Compound, Symmetry, System, Functional, Average volume per atom [Å³ per atom], experiment
HfOS, P-4m2, -, PBE+D3(BJ), 19.2, -
ordered Ga0.5Al0.5P, Pmn2_1, -, PET-OMAD-S+D3(BJ) (machine-learned potential), 19.8, -
CoNi3SiGe3, Pm, -, DFT-PBEsol, 12.7, -
AlBNSb, P-6m2, -, PET-MAD-S 1.6+D3(BJ) (machine-learned potential), 18.3, -
In2Al3NP4, R3m, under 4 GPa pressure, GFN1-xTB (tight binding), 20.7, -
Al2O3, R-3, -1% uniaxial deformation along [0001], PBE+D3(BJ), 9.0, unstrained Al2O3 (R-3c): volume = 8.53 Å³/atom (diffraction)
cubic GeTe, Fm-3m, -, revPBE, 27.5, volume = 27.27 Å³/atom (diffraction)
TiSiO4, P2, -3.6% uniaxial deformation along [010], DFT-r2SCAN, 15.7, -